Computed values

According to PET-OMAD-S (machine-learned potential), SnSi2CGe2 (Imm2) (+0.8% uniaxial strain along [010]) has an atomic volume of 19.0 A^3/atom. According to DFT (PBE), cubic La2C3 (I-43d) (-0.8% biaxial strain in the (001) plane) has an atomic volume of 17.0 A^3/atom. Experiment gives unstrained La2C3 (I-43d) a volume of 17.14 Å³/atom (diffraction).